First-principles data

TeO3 [R-3c], +0.8% uniaxial strain along [0001]
functional: G0W0+BSE
refractive index at 589 nm including excitonic effects: 2.087

Mg2 O4 Si1 [Cmc2_1], +2.4% (001) biaxial strain
functional: HSE06+BSE
refractive index at 589 nm including excitonic effects: 1.814
expt.: unstrained Mg2 O4 Si1 (olivine): refractive index 1.651 (at 589 nm, mean index)

Mg2 O1 S1 [Pmmn], pressurized to 4 GPa
functional: HSE06+BSE
refractive index at 589 nm including excitonic effects: 2.279

Ba1 H1 I1 O1 [P6_3mc], pressurized to 1.5 GPa
functional: G0W0+BSE
refractive index at 589 nm including excitonic effects: 1.904

Mg3 O4 Zn1 [Pmmm], +1.2% (001) biaxial strain
functional: HSE06+BSE
refractive index at 589 nm including excitonic effects: 1.932

Ga1 O4 Sb1 [P2/c]
functional: HSE06+BSE
refractive index at 589 nm including excitonic effects: 2.057

zincblende AlP [F-43m]
functional: HSE06+BSE
refractive index at 589 nm including excitonic effects: 3.112
expt.: refractive index 3 (zincblende, 298 K)

Mg1 O5 Sn2 [Cmcm]
functional: HSE06+BSE
refractive index at 589 nm including excitonic effects: 1.957

Cl4 Pb1 Sr1 [P4/mmm]
functional: HSE06+BSE
refractive index at 589 nm including excitonic effects: 2.166

Cd1 Mg1 O2 [R-3m]
functional: HSE06+BSE
refractive index at 589 nm including excitonic effects: 2.200

Ga3 In1 N6 Sc2 [P-3m1], cell parameters taken from Sc2InAl3N6
functional: HSE06+BSE
refractive index at 589 nm including excitonic effects: 2.872

C1 N1 [Pnnm], under uniaxial strain of +1% in the [010] direction
functional: HSE06+BSE
refractive index at 589 nm including excitonic effects: 2.282
expt.: C1 N1 (Pbca): refractive index 1.462 (film, at 670 nm, 100 K, two-laser interferometry)

Ba2 F8 Si1 [C2/m]
functional: HSE06+BSE
refractive index at 589 nm including excitonic effects: 1.521

Al3 Ga1 N4 [Amm2], -1% (001) biaxial strain
functional: HSE06+BSE
refractive index at 589 nm including excitonic effects: 2.317

I4 K1 Rb3 [Cmmm], -3% (001) biaxial strain
functional: HSE06+BSE
refractive index at 589 nm including excitonic effects: 1.923

Ba4 Ca2 Hf1 O8 [I4/mmm]
functional: HSE06+BSE
refractive index at 589 nm including excitonic effects: 2.032

Br1 Cl3 N4 Th4 [I4mm]
functional: HSE06+BSE
refractive index at 589 nm including excitonic effects: 2.419

Ga1 In1 Se4 Sr1 [I222]
functional: HSE06+BSE
refractive index at 589 nm including excitonic effects: 2.809

Mg1 S6 Sr5 [C2/m], under uniaxial strain of +1.2% in the [010] direction
functional: HSE06+BSE
refractive index at 589 nm including excitonic effects: 2.372

Al1 N2 Y1 [C2/m]
functional: HSE06+BSE
refractive index at 589 nm including excitonic effects: 2.516

Cl1 F2 Li3 [P-3m1]
functional: HSE06+BSE
refractive index at 589 nm including excitonic effects: 1.686

B1 Ga1 Li2 S4 [I-4]
functional: HSE06+BSE
refractive index at 589 nm including excitonic effects: 2.450

MgHfO3 [C2/m]
functional: HSE06+BSE
refractive index at 589 nm including excitonic effects: 2.035

Ag3 Ga1 O8 P2 [C2/m]
functional: HSE06+BSE
refractive index at 589 nm including excitonic effects: 1.983